compound & space group & case & experiment & functional & average volume per atom [A^3/atom] \\
\hline
LuZr2N3 & I4/mmm & - & - & AM05 & 12 \\
corundum vanadium trioxide & R-3c & -1% equibiaxial strain in (11-20) & unstrained V2O3 (R-3c): volume = 9.88 Å³/atom (diffraction) & DFT (PBEsol) & 9 \\
Ta-Nb compound Ta4Nb3 & P6/mmm & - & - & hybrid DFT (HSE06) & 18 \\
PtSSe & P3m1 & external pressure of 4 GPa & - & r2SCAN+D3(BJ) & 18 \\
Zn5S2Se2Te & R3m & +1.5% equibiaxial strain in (10-10) & - & Stillinger-Weber (force field) & 23 \\
sodium copper tin telluride (Na2Cu2SnTe4) & C2/m & - & - & hybrid DFT (HSE06) & 27 \\
Au2Ag2SnSb & R3m & - & - & hybrid DFT (HSE06) & 23 \\
InB4As2P3 & R3m & - & - & DFT-LDA & 14 \\